When Ru2CoAl3 [P4/mmm] is calculated with DFT (PBEsol), the average DOS within approximately ±0.4 eV of the Fermi level is 0.686 states/eV per atom.
We ran HSE06 hybrid DFT on a neutral silver vacancy (V_Ag) (next to 6 Ag and 6 Pd) in intermetallic Pd2Ag5 [P-1] (28-atom cell) and found that its average DOS within approximately ±0.4 eV of the Fermi level is 0.216 states/eV per atom.
We ran r2SCAN+D3(BJ) on intermetallic TaPt2 [Pnma] and found that its average DOS within approximately ±0.4 eV of the Fermi level is 0.515 states/eV per atom.
We ran r2SCAN+SOC on a germanium-for-gallium substitution (Ge_Ga) in intermetallic Au3Ag3Ga [P63/m] (1 in 4) and found that its average DOS within approximately ±0.4 eV of the Fermi level is 0.284 states/eV per atom.
When a nitrogen-for-carbon substitution (N_C) (next to 3 Si and 1 Ta) in Ti2TaSiC4 [P3m1] (1 in 16) is calculated with r2SCAN+rVV10, the average DOS within approximately ±0.4 eV of the Fermi level is 0.215 states/eV per atom.
When a titanium-for-tungsten substitution (Ti_W) in intermetallic NbWIr6 [P-6m2] (1 in 6) is calculated with r2SCAN meta-GGA, the average DOS within approximately ±0.4 eV of the Fermi level is 0.415 states/eV per atom.
We ran rMS-RPBEl on a sodium-for-niobium substitution (Na_Nb) (12-fold site) in Nb5Te4 (niobium telluride) [I4/m] (1 in 15) and found that its average DOS within approximately ±0.4 eV of the Fermi level is 0.648 states/eV per atom.
When HfW2C2 [R-3m] is calculated with DFT (PBEsol), the average DOS within approximately ±0.4 eV of the Fermi level is 0.420 states/eV per atom.
When Ge6C [R3m] is calculated with DFT (PBEsol), the average DOS within approximately ±0.4 eV of the Fermi level is 0.122 states/eV per atom.
We ran DFT (PBEsol) on a neutral silicon vacancy (V_Si) in YAuSi (yttrium gold silicide) [P63mc] (24-atom cell) and found that its average DOS within approximately ±0.4 eV of the Fermi level is 0.423 states/eV per atom.
When FeB (iron boride) [Cmcm] is calculated with HSE06 hybrid DFT (remark: doubtful: the cell isn't fully relaxed), the average DOS within approximately ±0.4 eV of the Fermi level is 0.278 states/eV per atom, the spin polarization near EF is -9.51 % and the maximum local spin moment is 2.948 μ_B. In the lab, FeB (Pnma) shows an ordered moment of 1.1 μB (for Fe, 4 K, magnetisation).
When a lanthanum-for-scandium substitution (La_Sc) in intermetallic ScAgZn2 [Fm-3m] (1 in 8) is calculated with r2SCAN+SOC, the average DOS within approximately ±0.4 eV of the Fermi level is 0.383 states/eV per atom.
We ran r2SCAN meta-GGA on intermetallic Zr2Sn [Pnma] and found that its average DOS within approximately ±0.4 eV of the Fermi level is 0.805 states/eV per atom.
When a neutral oxygen interstitial defect (O_i) in WNbCN [Cm] (24-atom cell) is calculated with HSE06 hybrid DFT, the average DOS within approximately ±0.4 eV of the Fermi level is 0.147 states/eV per atom.
We ran r2SCAN+rVV10 on a neutral titanium vacancy (V_Ti) in TiCo2Se3 (titanium cobalt selenide) [P21/m] (24-atom cell) and found that its average DOS within approximately ±0.4 eV of the Fermi level is 0.453 states/eV per atom, its spin polarization near EF is -37.30 %, its total magnetic moment per cell is 17.83 μ_B and its maximum local spin moment is 2.108 μ_B.
When cubic Laves phase Ir2Yb is calculated with HSE06 hybrid DFT, the average DOS within approximately ±0.4 eV of the Fermi level is 0.530 states/eV per atom.